Simulation summary

Q: What does TPSS give for copper hydride [P6$_{3}$mc, No. 186] ((0001)-plane biaxial strain: +1.2%)?
A: The calculated smallest direct gap is 1.478 eV.

Task: estimate the DFT (r2SCAN) result for WV$_{2}$O$_{8}$ [Cmm2, No. 35] ((001)-plane biaxial strain: +1%) (remark: doubtful: two programs disagree under PBEsol).
Answer: calculated smallest direct gap 1.730 eV

Q: What does HSE06+D3(BJ) give for C$_{7}$H$_{10}$N$_{2}$O$_{2}$ [P$\bar{1}$, No. 2]?
A: The calculated smallest direct gap is 5.938 eV.

Task: estimate the hybrid DFT (HSE06) result for CaPbTl2Se2Br2 [R3m] (+3.6% shear strain between [0001] and [11-20]).
Answer: calculated smallest direct gap 1.906 eV

Q: What does rev-vdW-DF2 give for downeyite (selenium dioxide) (shear strain of +4.5% between the [110] and [001] directions)?
A: The calculated smallest direct gap is 3.582 eV.

Q: What does HSE06+D3(BJ) give for Sn$_{2}$HfS$_{6}$ [C2/m, No. 12]?
A: The calculated smallest direct gap is 2.007 eV.

Task: estimate the r2SCAN0 result for CaSr$_{2}$B$_{2}$Se$_{6}$ [C2/m, No. 12] (in the Ba$_{2}$CaB$_{2}$Se$_{6}$ lattice).
Answer: calculated smallest direct gap 3.419 eV

Task: estimate the rVV10 result for C$_{26}$H$_{12}$S$_{8}$ [P$\bar{1}$, No. 2] (at a pressure of 2 GPa).
Answer: calculated smallest direct gap 1.125 eV

Q: What does sX-LDA give for SnZrNi$_{2}$O$_{6}$ [R3, No. 146] (↑↓↑↓ spin stacking of (0001) planes)?
A: The calculated smallest direct gap is 5.189 eV and the largest spin moment on one atom is 1.805 μB.

Q: What does hybrid DFT (HSE06) give for TiCdSO$_{6}$ [P$\bar{3}$1c, No. 163]?
A: The calculated smallest direct gap is 4.141 eV.

Q: What does DD-RSH-CAM give for C6Cl4Te6Ru2 [C2/m] (at 2 GPa)?
A: The calculated smallest direct gap is 2.077 eV.

Q: What does BLYP give for Ti$_{4}$Sr$_{3}$BaO$_{12}$ [Amm2, No. 38]?
A: The calculated smallest direct gap is 1.859 eV.
As measured, Ba0.25Sr0.75TiO3 (alloy, Pm-3m) has a band gap of 3.4 eV (film, UV-vis spectrophotometry).

Q: What does hybrid DFT (HSE06) give for Ga$_{4}$InAuSe$_{8}$ [P$\bar{4}$2m, No. 111]?
A: The calculated smallest direct gap is 1.190 eV.

Q: What does r2SCAN+D3(BJ) give for C$_{28}$F$_{14}$S$_{2}$ [P$\bar{1}$, No. 2]?
A: The calculated smallest direct gap is 1.700 eV.

Q: What does hybrid DFT (HSE06) give for CaCdPH [P63mc] (on the lattice of CaMgPH)?
A: The calculated smallest direct gap is 2.516 eV.

Q: What does HSE06+D3(BJ) give for niobium pentaiodide [P$\bar{1}$, No. 2]?
A: The calculated smallest direct gap is 1.466 eV and the hole mass (harmonic mean over directions) is 0.795 m_e.